Computed values

compound & symmetry & case & theory & remark & result & lab value \\
\hline
ZrSSe & P3m1 & on the lattice of SnSSe & PBE+D3(BJ) & - & incompressibility 33 GPa & - \\
cubic perovskite BaGeO3 & Pm-3m & at 2 GPa & rigid-ion Morse (force field) & - & volume per atom 11.9 Å^3/atom & - \\
Pt$_6$InAs & P4/mmm & on the lattice of Pt6InSb & DFT-PBE & - & average nearest-neighbor distance 2.851 angstrom; ⟨d⟩ from the As site to its 12 NNs 2.854 angstrom & - \\
ordered WS$_{1.25}$Se$_{0.75}$ & P3m1 & -2% biaxial strain in the (0001) plane & PBE+D3(BJ) & - & ε$_⊥$ (normal to the (0001) plane) 0.699 % & - \\
marcasite-type RuAs$_2$ & Pnnm & - & PET-MAD-S 1.6 (machine-learned potential) & - & incompressibility 145 GPa & - \\
Ag$_2$Sc$_2$TeSe$_3$ & Fmm2 & - & DFT-PBEsol & doubtful & ⟨ε$_∞$⟩ 8.041; directionally averaged long-wavelength refractive index 2.836 & - \\
bcc Fe & Im-3m & - & DFT (LDA) & - & magnetic moment per atom 2.20 Bohr magnetons per atom & saturation moment per atom 2.22 μB (magnetization) \\
BeZnS2 & P3m1 & -1.5% biaxial strain in the (0001) plane & GW (G0W0 from PBE) & - & calculated smallest direct gap 4.352 eV & - \\
Pb$_2$HfTiO$_6$ & P4mm & +3% biaxial strain in the (001) plane & DFT-PBEsol & - & calculated E$_{gap}$ 2.32 eV & - \\
Ga$_5$AlN$_6$ & P3m1 & -0.5% uniaxial strain along [11-20] & PBE0@PBE & - & calculated E$_{gap}$ 4.13 eV & - \\
BaSiO$_3$ & Amm2 & +2% biaxial strain in the (001) plane, other dimensions held & DFT-PBEsol & doubtful & strain energy 8.221 meV per atom & - \\
D022-TiGa$_3$ & - & - & DFT-PBE & - & D(E) averaged from about 0.2 eV below to about 0.2 eV above E$_F$ 0.379 states/eV per atom & - \\
hcp Ag & - & +1.2% biaxial strain in the (10-10) plane & PET-OMat-S (machine-learned potential) & without LO-TO splitting & highest Γ-point phonon frequency 149 cm-1 & - \\
pyrochlore Y$_2$Hf$_2$O$_7$ & Fd$\bar{3}$m & at 16 GPa & WC & - & volume per atom 11.9 Å^3/atom & - \\
SnGeSiN$_4$ & Pm & -1.2% biaxial strain in the (100) plane & DFT-PBEsol & - & strain energy 3.147 meV per atom; mean in-plane stress σ$_∥$ (positive = tensile) -3.159 GPa & - \\
LaLuAl$_2$O$_6$ & I$\bar{4}$2m & +1% biaxial strain in the (001) plane & DFT-PBEsol & - & orientationally averaged effective hole mass (harmonic average) 1.062 m0; strain energy 1.947 meV per atom; mean in-plane stress σ$_∥$ (positive = tensile) 3.261 GPa & - \\